Simulation summary

HSE06@PBE gives AgNO3 [R-3c] a calculated band gap of 3.46 eV.
DFT-PBEsol gives Mg4STe3 [P-4m2] a calculated band gap of 2.07 eV.
rev-vdW-DF2 gives B1 TaC (+2% strain along [111], no Poisson relaxation) a calculated band gap of 0.00 eV.
optB86b-vdW gives TaNb3C4 [P-6m2] (+0.8% biaxial strain in the (0001) plane) a calculated band gap of 0.00 eV.
DFT-PBEsol gives Na2La2Sn3O10 [I4/mmm] a calculated band gap of 1.91 eV.
DFT-PBEsol gives Ta2LuYO8 [P2] a calculated band gap of 4.06 eV.
DFT-PBE gives a sheet of SnTeSe a calculated band gap of 0.00 eV.
PBE+D3(BJ) gives AuGaSSe [P3m1] (on the lattice of AuAlSSe) a calculated band gap of 0.00 eV.
DFT (r2SCAN) gives C40 NbSi2 (+1.5% uniaxial deformation along [1-100]) a calculated band gap of 0.00 eV. In experiments on unstrained NbSi2 (P6222), the band gap is 0 eV (a metal, no gap).
DFT-PBE predicts that NbTa3N4O4 [Cm] (-3% biaxial strain in (100), no Poisson relaxation) has a calculated band gap of 2.09 eV.
hybrid DFT (HSE06) gives CdNi3Ge4O8 [Pm] (remark: not the ground state) a calculated band gap of 0.00 eV.
HSE06@PBE predicts that SnGeSi2O8 [Imm2] (+2.4% (100) biaxial strain) has a calculated band gap of 3.97 eV.
HSE06@PBE predicts that InAl3As4 [P-43m] (in the unit cell of InGa3As4) has a calculated band gap of 2.08 eV.
DFT-PBE gives Ir3LaGeSi [P6/mmm] (-1.5% (0001) biaxial strain) a calculated band gap of 0.00 eV.
PBE+D3 gives 3R-InSe (+1% uniaxial deformation along [11-20]) a calculated band gap of 0.15 eV. Experimentally, unstrained InSe (R3m) has a band gap of 1.26 eV (300 K, Photoluminescence).
DFT-PBEsol predicts that PbY3C [Pm-3m] (in the unit cell of La3PbC) has a calculated band gap of 0.00 eV.